Simulation summary

## hcp Ca in P63/mmc, started as Cmcm
GGA-PBE results
remark: doubtful: it includes the strain energy of another functional's geometry
energy relative to the face-centred cubic (fcc) structure: -0.69 meV per atom

## ordered MoS0.5Se1.5 in Imm2, orthorhombic, +1% isotropic strain within the (010) plane
r2SCAN+D3(BJ) results
computed energy gap: 0.67 eV

## Ni5Cu3Al4 in P3m1, trigonal, pressure: 20 GPa
r²SCAN results
D(E) averaged from about 0.4 eV below to about 0.4 eV above E_F: 0.428 states/eV per atom

## ordered PbHf0.5Zr0.5O3 in R3m, rhombohedral
GGA-PBE results
elastic constant C33: 182.0 GPa
elastic constant C44: 44.99 GPa

## K2NaScF6 in P4/mmm, tetragonal, 33% unlike-species pairs, P4/mmm ordering
AM05 results
total-energy difference E − E(ordered Fm-3m): 91.06 meV per atom

## NiFe in Pm-3m
DFT-LDA results
D(E) averaged from about 0.2 eV below to about 0.2 eV above E_F: 1.582 states/eV per atom
average band velocity magnitude at E_F: 2.472 10⁵ m/s
degree of spin polarisation around E_F: -79.84 %
largest local magnetic moment (spin contribution): 2.592 Bohr magnetons
measured: Fe0.5Ni0.5 (alloy, Fm-3m): ordered moment = 2.6 μB (for Fe, neutron diffraction and magnetometry)

## GaAl2P2As in Imm2, orthorhombic
PBE+D3(BJ) results
computed minimum direct band gap: 1.613 eV

## ordered BaZr0.5Ti0.5O3 in P4/mmm, tetragonal, -1.6% isotropic strain within the (100) plane
rigid-ion Morse (force field) results
cell volume per atom: 13.5 A^3/atom

## ordered In0.5Ga0.5Se0.5Te0.5 in Cm, monoclinic
HSE06@PBE results
computed minimum direct band gap: 0.657 eV

## Ni7Pt in Fm-3m
LAK results
D(E) averaged from about 0.2 eV below to about 0.2 eV above E_F: 0.926 states/eV per atom
degree of spin polarisation around E_F: -69.64 %
largest local magnetic moment (spin contribution): 0.951 Bohr magnetons

## Sr2ZnMoO6 in Fm-3m, +2% uniaxial strain along [001], other dimensions held
HSE03 results
computed energy gap: 3.17 eV
measured: unstrained Sr2ZnMoO6 (I4/m): band gap = 2.7 eV (powder, diffuse reflectance)

## Mg2HgIn2Pb in Pm, monoclinic
GGA-PBEsol results
a: 6.577 Å
unit-cell edge length b: 4.470 Å
c-axis lattice parameter: 9.805 Å
density ρ: 7.907 g/cm^3
average nearest-neighbour interatomic distance: 3.069 Å
angle β between the conventional lattice vectors a and c: 91.85 degrees